First-principles data

- BaCd2O3 [Imm2, #44], carriers: electrons: HSE06 with spin-orbit coupling where it matters, at 300 K electron density-of-states effective mass (HSE06) 0.29 mₑ
- Rb2TiSi3O9 [P63/m], temperature: 300, mass of: Ti, mass: 178.5: Boltzmann equation in the hybrid HSE06, with Ti's mass set to 178.5 average κ_L at 300 K (HSE06 BTE, one element's mass modified) 2.41 W/m-K, lattice thermal conductivity along the most conductive direction at 300 K from the Boltzmann transport equation (HSE06, atomic mass of one element changed) 2.92 W/m-K, smallest principal value of the HSE06 BTE lattice thermal conductivity tensor at 300 K with the mass of one element artificially altered 2.15 W/m-K, κ_L,max/κ_L,min at 300 K (HSE06 phonon BTE, mass of one element altered) 1.36, average isotopically pure lattice thermal conductivity at 300 K (BTE, HSE06, atomic mass of one element changed) 2.43 W/m-K, mean relative phonon linewidth at 300 K (BTE, HSE06, one element's mass changed) 2.35 %
- gadolinium oxynitrate [P-421m, #113], wavelength: 193: HSE06 with independent particles, at long wavelengths n(0) (HSE06, IPA) 1.70, HSE06 independent-particle birefringence in the long-wavelength limit 0.103
- BSe [R-3m]: Boltzmann equation in r2SCAN+rVV10 r2SCAN BTE coherent share of κ_lat at 300 K 0.10 %, r2SCAN Boltzmann-equation mean phonon linewidth relative to frequency at 300 K 0.15 %, r²SCAN+rVV10 κ_l,avg at T = 300 K 78.0 W/m-K
- Sr2Sn [Pnma, #62]: r2SCAN calculated Kane energy E_P of the lowest direct interband transition 0.00 eV
- orthorhombic CaHfO3 [Pnma]: r2SCAN+rVV10 E_form -3.7 eV/atom [observed: formation enthalpy = -425.1 kcal/mol (298 K)]
- BaMg2F6 [P4/mmm, #123]: an optimally tuned hybrid with spin-orbit coupling calculated bandgap 13.2 eV
- Cu2InGaO4 [P-3m1, #164]: Boltzmann equation in r2SCAN r2SCAN BTE coherent share of κ_lat at 300 K 1.88 %, κ_L anisotropy (max/min) at 300 K from the r²SCAN phonon BTE 2.19, worst-direction phonon thermal conductivity k_ph at 300 K (Boltzmann transport, r2SCAN) 9.98 W/m-K, r2SCAN Boltzmann-equation mean phonon linewidth relative to frequency at 300 K 2.08 %, average κ_L at 300 K (BTE, r2SCAN) 13.95 W/m-K
- Ba2YInTe5 [Cmc21, #36]: r2SCAN+rVV10 average volume per atom 36 A^3/atom [observed: volume = 35.49 Å³/atom (153 K, diffraction)]
- Mg4Te3Se [P-4m2, #115]: G0W0@r2SCAN (with r2SCAN's spin-orbit coupling added) calculated lowest direct energy gap at the G0W0 level including spin–orbit interaction 3.69 eV, calculated energy difference between the lowest direct and fundamental quasiparticle gaps (G₀W₀ including spin–orbit coupling) 0.00 eV
- melilite-type Er2Be2SiO7, (301)-oriented surface: r2SCAN surface energy γ 1.6 J m⁻²
- Sr6Nb2O11 [P1, #1]: r2SCAN average volume per atom 15 A^3/atom
- Ca4GaSi3 [Pmm2, #25]: r2SCAN shear modulus 41 GPa, Young modulus 98 GPa
- Ag4O3 [I41/amd, #141]: r2SCAN theoretical density 7.07 g/cm3, formation energy with respect to competing phases 18 meV per atom, crystal binding energy relative to isolated atoms 2.98 eV/atom
- sulphur [Pnnm, #58], (021)-oriented surface: r2SCAN+rVV10 surface energy γ 0.1 J m⁻²
- chalcopyrite lithium aluminum telluride: PBEsol, with the gap widened to HSE06's electronic part of the relative permittivity after widening the bandgap to that of HSE06 5.5, static relative permittivity ε_r with the bandgap opened to match HSE06 7.7
- CdZn4O5 [Cmc21, #36], temperature: 300: r2SCAN maximum directional lattice thermal conductivity at 300 K from the Boltzmann transport equation with r2SCAN 14.20 W/m-K, directionally averaged lattice thermal conductivity κ_l at 300 K for a monoisotopic composition (Peierls–Boltzmann equation, r2SCAN) 11.50 W/m-K, τ_4ph⁻¹/τ_tot⁻¹ for heat-carrying modes (r2SCAN-BTE, T = 300 K) 10.0 %, MFP below which phonons contribute 50% of κ_lat at 300 K (r²SCAN, BTE) 50.8 nm, r2SCAN-BTE κ_l ∥ a at 300 K 8.60 W/m-K, κ_L along b at 300 K (r2SCAN, phonon BTE) 9.98 W/m-K
- barium orthogermanate [I4/mmm, #139]: r2SCAN0 magnetic moment per atom 0.0 μB per atom
- SrNb6O16 [Amm2, #38]: r2SCAN E_form -3.0 eV/atom
- RuAsP [P2/m, #10]: r2SCAN+rVV10 bulk modulus K 184 GPa
- Ti4NiBi2 [I4/mcm, #140], (110)-oriented surface: r2SCAN+rVV10 workfunction 4.7 eV
- Heusler Pd2MnAl [Fm-3m]: r2SCAN, from the optical spectrum intraband plasma frequency 7.38 eV
- trimanganese silicide [I-4, #82]: r2SCAN calculated bandgap 0.0 eV [observed: Mn3Si (Fm-3m): band gap = 0 eV (metallic, no gap)]
- La3NTe3 [Pnma], temperature: 300: PBEsol c-axis lattice thermal conductivity at 300 K (BTE, PBEsol) 0.81 W/m-K